1. RbO$_{2}$Cl (Cmcm): SevenNet-l3i5 (machine-learned potential) (remark: doubtful: it relaxed to a cell whose proportions differ from the given one's by over 8%) V/N 22.3 Å^3/atom
2. intermetallic BaCaAlAu$_{2}$ (I$\bar{4}$m2): PET-OMAD-S (machine-learned potential) isotropic shear modulus μ (Hill approximation) 7.28 GPa, Young's modulus (Voigt–Reuss–Hill average) 20.87 GPa, stiffness matrix element C11 56.90 GPa, stiffness matrix element C12 55.83 GPa, stiffness matrix element C13 44.30 GPa, stiffness matrix element C33 69.68 GPa
3. calcium nickel tin oxide (CaNi$_{2}$Sn$_{2}$O$_{7}$) (I4/mmm): PBEsol+U (remark: not the ground state) largest on-site spin moment 1.807 μB
4. intermetallic Mg$_{2}$Sc$_{2}$Pd (I4/mmm): PET-OMAD-S (machine-learned potential) stiffness matrix element C44 45.07 GPa, Hill-averaged Poisson ratio 0.288, v$_{L}$ (polycrystal) 4.904 km s⁻¹, v$_{t}$ (polycrystal) 2.676 km s⁻¹, Debye temperature from elastic wave velocities 323.7 K
5. strontium rhodium germanide (SrRhGe$_{3}$) (I4mm), under an applied pressure of 2.5 GPa: DFT-PBEsol mean density of states in a window of roughly ±0.2 eV centred on E$_{F}$ 0.340 states/eV per atom
6. La2AlSi2 (Immm): OFR2 mean density of states in a window of roughly ±0.2 eV centred on E$_{F}$ 0.720 states/eV per atom
7. tin oxide (Sn$_{2}$O$_{3}$) (R$\bar{3}$), (0001) biaxial strain, ε = +1.2%: r2SCAN+rVV10 ε$_{⊥}$ (normal to the (0001) plane) -1.287 %
8. BiLu$_{2}$AsO$_{8}$ (C2): DFT-r2SCAN low-frequency dielectric constant 17.9
9. Cu$_{2}$MgSiS$_{2}$TeSe (P1): DFT-PBEsol (remark: doubtful) average high-frequency dielectric constant 8.435, directionally averaged long-wavelength refractive index 2.904
10. chalcopyrite CdSiAs2 (I-42d): B3LYP+SOC theoretical electronic band gap 1.25 eV; vs measured: band gap 1.55 eV
11. HgCd3SeTe3 (P3m1): DFT-HSE06 theoretical E$_{g}$^dir 0.708 eV, m$_{h}$* (harmonic average over directions) 0.180 m_0
12. intermetallic YPd$_{7}$ (Fm$\bar{3}$m): DFT-HSE06 V/N 16.0 Å^3/atom
13. ZrSnS4 (I-4): DFT-PBEsol stiffness matrix element C33 26.79 GPa, stiffness matrix element C44 9.04 GPa, Hill-averaged Poisson ratio 0.267, v$_{L}$ (polycrystal) 2.310 km s⁻¹, v$_{t}$ (polycrystal) 1.303 km s⁻¹, Debye temperature from elastic wave velocities 142.1 K
14. α-Sn (Fd-3m), +1.5% biaxial strain in the (001) plane: DFT-r2SCAN mean density of states in a window of roughly ±0.2 eV centred on E$_{F}$ 0.038 states/eV per atom, strain energy 3.308 meV/atom, mean in-plane stress (negative in compression) 0.972 GPa
15. lithium indium arsenide (LiInAs) (P$\bar{3}$m1): DFT-PBEsol wavenumber of the lowest-lying optical phonon at the Brillouin zone centre (negative if imaginary) 48.35 cm^-1
16. Ir2In2B (Immm), at 3 GPa: DFT (LDA) mean density of states in a window of roughly ±0.2 eV centred on E$_{F}$ 0.312 states/eV per atom
17. cubic Cu$_{3}$N, (110) biaxial strain, ε = +2.4%: DFT-r2SCAN V/N 13.9 Å^3/atom; vs measured: unstrained Cu3N (Pm-3m): volume 13.87 Å³/atom (diffraction)
18. rock-salt CaO (Fm-3m), +1% biaxial strain in the (110) plane: BLYP+D3 (remark: without LO-TO splitting) ω$_{max}$(Γ) 284 cm^-1; vs measured: unstrained CaO (Fm-3m): highest zone-centre phonon 311 cm⁻¹
19. beryllium magnesium zinc sulfide (BeMgZn$_{2}$S$_{4}$) (P$\bar{4}$2m), (100) biaxial strain, ε = -1.5%: DFT-r2SCAN V/N 18.6 Å^3/atom
20. AgAlTe2 (I-42d): DFT-r2SCAN a-axis length 6.375 Å, unit-cell edge length c 12.10 Å, crystal density 5.269 g cm⁻³, average nearest-neighbor distance 2.676 Å, shortest Te–X distance (X in the first shell) 2.635 Å, maximum distance from Te to its first-shell neighbors 2.799 Å; vs measured: a = 6.309, c = 11.85 Å (chalcopyrite, 298 K)
21. ZrTi2SSe5 (P3m1): rVV10 formation enthalpy -1.20 eV atom⁻¹
22. titanium platinum silicide (TiPtSi) (P$\bar{6}$2m): DFT (LDA) formation enthalpy -1.02 eV atom⁻¹
23. CuSiSbS (R3m): DFT-r2SCAN formation enthalpy -0.22 eV atom⁻¹
24. ordered Ti$_{0.25}$Hf$_{0.75}$B (Pmm2): DFT-r2SCAN EPC constant λ 0.371, electronic mean free path at room temperature 6.132 nm
25. PoSe2 (C2/m): PET-MAD-S 1.6+D3(BJ) (machine-learned potential) V/N 29.2 Å^3/atom
26. strontium calcium antimonide (Sr$_{2}$CaSb$_{2}$) (Cmc2$_{1}$): DFT-r2SCAN m$_{h}$* (harmonic average over directions) 0.658 m_0
27. intermetallic Ta$_{2}$AuMg (P4/mmm), same cell size and shape as Ta$_{2}$AuAl: DFT-PBEsol mean density of states in a window of roughly ±0.2 eV centred on E$_{F}$ 0.604 states/eV per atom, average Fermi velocity 5.151 10⁵ m/s, ħω_p (directional average) 5.447 eV, Drude ħω_p (ab-plane component) 6.210 eV, ħω_p,c 3.447 eV, mean ρ$_{0}$ × λ over crystal directions 9.527 10⁻¹⁶ Ω m²
28. intermetallic Ba$_{4}$MgZn$_{3}$Al$_{2}$ (Cm): PET-OMat-S (machine-learned potential) bulk elastic modulus 22 GPa
29. V8NiPd2Pt (C2/m): HSE03 V/N 13.3 Å^3/atom
30. intermetallic AgAuIn$_{4}$ (P4/mmm), same cell size and shape as NiAuIn$_{4}$: LAK theoretical electronic band gap 0.00 eV
31. Y$_{2}$SbO$_{2}$ (I4/mmm): DFT-r2SCAN V/N 19.6 Å^3/atom
32. intermetallic IrCuAl$_{2}$ (P6$_{3}$mc): DFT-HSE06 wavenumber of the lowest-lying optical phonon at the Brillouin zone centre (negative if imaginary) 62.05 cm^-1